First-principles data

tetragonal HfTiMnNi (space group P4mm) | DFT-LDA | DOS within ~0.2 eV of E$_{F}$: 0.786 states/eV per atom | avg. Fermi velocity v$_{F}$: 3.150 10⁵ m/s
tetragonal Hf$_{3}$CuZn$_{2}$ (space group P4/mmm) | r²SCAN+rVV10 | DOS within ~0.2 eV of E$_{F}$: 0.826 states/eV per atom
tetragonal Pt$_{4}$BP (space group P4/mmm) | SCAN | calculated bandgap energy: 0.00 eV
chalcopyrite magnesium silicon phosphide, -0.75% [001] uniaxial strain | r2SCAN meta-GGA | V/N: 20.7 A^3/atom [lab value: unstrained MgSiP2 (I-42d): volume = 20.65 Å³/atom (diffraction)]
trigonal Hf$_{2}$SnSe$_{6}$ (space group P$\bar{3}$m1) | rVV10 | V/N: 26.3 A^3/atom
orthorhombic InGaAsSb (space group Pmn2$_{1}$) | PET-OMat-S (machine-learned potential) | average lattice thermal conductivity at room temperature: 7.384 W/(m K) | mean phonon thermal conductivity κ$_{ph}$ at room temperature, excluding phonon-isotope scattering: 7.424 W/(m K)
ScTiNO2 (space group I212121) | mBJ | calculated bandgap energy: 2.29 eV
orthorhombic tin disulfide (space group Pbcn) | r2SCAN meta-GGA | V/N: 22.5 A^3/atom
orthorhombic Mg$_{2}$Ir$_{2}$Al (space group Immm) | DFT (PBEsol) | min. optical phonon freq. at Γ (imag. as negative): 83.95 1/cm | λ$_{e}$-ph: 0.212 | electron mean free path at room temperature: 14.30 nm
monoclinic Cd$_{3}$ZnSe$_{3}$Te (space group Cm), -0.75% [100] uniaxial strain | HSE06 hybrid DFT | calculated minimum direct energy gap: 1.354 eV | E$_{strained}$ − E$_{unstrained}$: 0.258 meV per atom | stress along the uniaxial loading direction (positive for tension): -0.378 GPa
rhombohedral TiSiC$_{2}$ (space group R3m) | DFT-LDA | modulus of rigidity (Hill average): 66.10 GPa | polycrystalline Young's modulus (Hill): 178.9 GPa | c$_{11}$: 368.5 GPa | c$_{12}$: 122.6 GPa | c$_{13}$: 109.3 GPa
monoclinic NaPS$_{2}$ (space group C2/c), same cell size and shape as NaAsS$_{2}$ | r2SCAN meta-GGA (remark: without LO-TO splitting) | maximum zone-center phonon frequency (no LO-TO splitting): 475 1/cm
monoclinic MgZnCd$_{5}$Te$_{7}$ (space group Cm) | OFR2 (remark: doubtful: it includes the strain energy of another functional's geometry) | formation energy referenced to the Imm2 phases of Mg$_{2}$Cd$_{5}$Te$_{7}$ and Zn$_{2}$Cd$_{5}$Te$_{7}$: 0.759 meV per atom
tetragonal SrCaRu$_{2}$SiGe (space group P4mm) | HSE06 hybrid DFT | calculated bandgap energy: 0.00 eV
MoTa2VC2 (space group Pm) | PET-OMAD-S (machine-learned potential) | E$_{f}$: -0.51 eV per atom
trigonal CdBeSSe (space group P3m1) | PET-MAD-S 1.6 (machine-learned potential) | c$_{44}$: 19.87 GPa | Hill-averaged Poisson ratio: 0.321 | aggregate compressional wave velocity V$_{P}$: 4.639 km s⁻¹ | speed of sound (shear waves, polycrystal): 2.380 km s⁻¹ | elastic Debye temperature θ$_{D}$: 287.1 K
monoclinic MgHg$_{2}$S$_{3}$ (space group Cc), +2.4% [010] uniaxial strain | DFT (PBEsol) | E$_{strained}$ − E$_{unstrained}$: 2.017 meV per atom | stress along the uniaxial loading direction (positive for tension): 1.115 GPa
rhombohedral ordered Cd$_{0.75}$Zn$_{0.25}$S (space group R3m) | r2SCAN meta-GGA | cell length a: 4.059 angstrom | c: 40.17 angstrom | density ρ: 4.614 g/cc | mean NN distance: 2.463 angstrom
NiAl3 (space group Cmcm) | PBEsol+DMFT | largest paramagnetic-state d-shell local moment at long times: 0.000 Bohr magnetons | max. instantaneous d moment: 0.948 Bohr magnetons | mass enhancement factor: 1.044
rhombohedral BiAlF$_{6}$ (space group R$\bar{3}$) | DFT (PBEsol) | c$_{33}$: 58.83 GPa | c$_{44}$: 37.02 GPa | Hill-averaged Poisson ratio: -0.024 | aggregate compressional wave velocity V$_{P}$: 2.928 km s⁻¹ | speed of sound (shear waves, polycrystal): 2.095 km s⁻¹ | elastic Debye temperature θ$_{D}$: 276.0 K
KIF2 (space group P63/mmc), +3% biaxial strain in the (10-10) plane | HSE06 hybrid DFT | V/N: 27.6 A^3/atom
Ba3OSe2 (space group P-3m1) | MACE-MPA-0 (machine-learned potential) | modulus of rigidity (Hill average): 15.31 GPa | polycrystalline Young's modulus (Hill): 40.66 GPa | c$_{11}$: 56.72 GPa | c$_{12}$: 38.76 GPa | c$_{13}$: 25.47 GPa | c$_{33}$: 62.65 GPa
monoclinic Sr$_{2}$Cu$_{2}$HfSe$_{5}$ (space group C2/m) | MACE-MPA-0 (machine-learned potential) | incompressibility: 44 GPa
ilmenite-type lithium niobate, strained +1.5% in shear between [1$\bar{1}$00] and [11$\bar{2}$0] | DFT (PBEsol) (remark: without LO-TO splitting) | maximum zone-center phonon frequency (no LO-TO splitting): 774 1/cm [lab value: unstrained LiNbO3 (R-3): highest zone-centre phonon = 738 cm⁻¹ (powder, Raman scattering)]